monoclinic NbTiS2 [No. 11] | r²SCAN | volume: 16 Å³/atom
EuAgSb [P63/mmc] | r²SCAN | bulk modulus: 49 GPa; vs experiment: bulk modulus 48.9 GPa (hexagonal, Ag site fully occupied, ceramic, ultrasonic sound velocities)
α-ThSi2-type LaSi2 | GGA-PBEsol | logarithmic mean energy of the phonons that couple: 19.6 meV | London penetration depth without defects: 46 nm | coherence length without defects: 260 nm | spread of the superconducting gap over the Fermi surface: 20 % | product of λ and the phonons' mean square energy: 392 meV²
hexagonal InBaI2Cl [No. 187] | r²SCANh | volume: 41 Å³/atom